S2 Sb1 (#4)
functional: HSE06+D3(BJ)
average volume per atom: 22.2 Å³/atom

Ba2MgCd3Ge4 (C222)
functional: hybrid DFT (HSE06)
average volume per atom: 25.0 Å³/atom

GeSi5N8 (F-43m)
functional: PET-OMat-S (machine-learned potential)
average volume per atom: 8.7 Å³/atom

Hf1 La4 (#166), at 2 gigapascals
functional: r2SCAN+D3(BJ)-ATM
average volume per atom: 30.0 Å³/atom

Ge1 Te4 Ti1 (#18)
functional: HSE12+SOC
average volume per atom: 28.7 Å³/atom

MgVGe (P4/nmm)
functional: DFT-LDA
average volume per atom: 15.9 Å³/atom

LiVO2 (P63/mmc)
functional: DFT (r2SCAN)
average volume per atom: 8.1 Å³/atom

Au2 In1 Sb1 (#47)
functional: SevenNet-l3i5 (machine-learned potential)
average volume per atom: 24.0 Å³/atom

Ba2LaNbO6 (C2/m), -1% uniaxial strain along [100]
functional: LC-ωPBE
average volume per atom: 15.9 Å³/atom
measured: unstrained Ba2LaNbO6 (C2/m): volume 16.10 Å³/atom (diffraction)

Ag1 Au3 (#25), at 1.5 gigapascals
functional: PET-OMat-S (machine-learned potential)
average volume per atom: 17.7 Å³/atom

Ga2 S1 Te2 (#44), at 4 gigapascals
functional: DFT (PBEsol)
average volume per atom: 25.0 Å³/atom

Ag1 Au1 Rb2 Se2 (#12)
functional: WC
average volume per atom: 35.7 Å³/atom

Cl2 Hg1 Mn1 (#12), (010) biaxial strain, ε = +0.8%
functional: SevenNet-0 (machine-learned potential)
remark: doubtful: it relaxed to a cell whose proportions differ from the given one's by over 8%
average volume per atom: 31.4 Å³/atom

Mo3 V1 (#225)
functional: hybrid DFT (HSE06)
average volume per atom: 14.8 Å³/atom

chalcopyrite MgSiAs2, (001) biaxial strain, ε = +1.5%
functional: r2SCAN+D3(BJ)
average volume per atom: 23.2 Å³/atom

F4 H2 K1 Rb1 (#97)
functional: DFT-LDA
average volume per atom: 13.2 Å³/atom

F5 K2 Na1 O1 Ti1 (#107)
functional: r2SCAN+D3(BJ)
average volume per atom: 14.1 Å³/atom

Na2 Rb1 S6 Sc3 (#8)
functional: rMS-RPBEl
average volume per atom: 23.1 Å³/atom

As1 Au2 Ba2 Sn1 (#187)
functional: AM05
average volume per atom: 28.9 Å³/atom

Ca1 Ge2 In2 (#12)
functional: hybrid DFT (HSE06)
average volume per atom: 25.2 Å³/atom

K4 O6 S1 Se1 (#156)
functional: MS0
average volume per atom: 18.7 Å³/atom

Hf6 N2 O1 (#162), at 5 gigapascals
functional: DFT (r2SCAN)
average volume per atom: 14.9 Å³/atom

Pt3 Se4 Te2 (#156), at 0.5 gigapascals
functional: DFT-LDA
average volume per atom: 20.4 Å³/atom

Ni2 Ta1 (#191)
functional: LAK
average volume per atom: 13.5 Å³/atom
measured: Ni2 Ta1 (I4/mmm): volume 13.23 Å³/atom (diffraction)

O4 Pb3 (#14)
functional: DFT-LDA
average volume per atom: 17.4 Å³/atom
measured: O4 Pb3 (Pbam): volume 18.19 Å³/atom (180 K, diffraction)

antiperovskite Co3InN
functional: DFT (PBEsol)
average volume per atom: 10.9 Å³/atom

Hg1 O2 Zn1 (#15)
functional: DFT (PBEsol)
average volume per atom: 13.1 Å³/atom

C3 Ge2 Si1 (#156)
functional: PET-OMat-S (machine-learned potential)
average volume per atom: 11.6 Å³/atom

Nb1 P2 Ta1 (#25), (010) biaxial strain, ε = +1.5%
functional: DFT-LDA
average volume per atom: 15.7 Å³/atom

Ir5Al3 (Cmmm)
functional: DFT (r2SCAN)
average volume per atom: 13.9 Å³/atom

La4As (Pm-3m)
functional: hybrid DFT (HSE06)
average volume per atom: 40.1 Å³/atom

Br1 Cl3 Sb4 Se4 (#156)
functional: MACE-MPA-0+D3(BJ) (machine-learned potential)
average volume per atom: 29.8 Å³/atom